DFT-PBEsol predicts that alpha-PbO2-type germania (space group Pbcn, orthorhombic) (-1% biaxial strain parallel to (010)) has a calculated electronic band gap of 2.03 eV. Measurements on unstrained GeO2 (rutile, P42/mnm) find a band gap of 4.68 eV (10 K, optical absorption). DFT-PBEsol gives Bi₂GeO₅ (space group Cmc2₁, orthorhombic) a median photon energy of the optical transitions of 6.505 eV.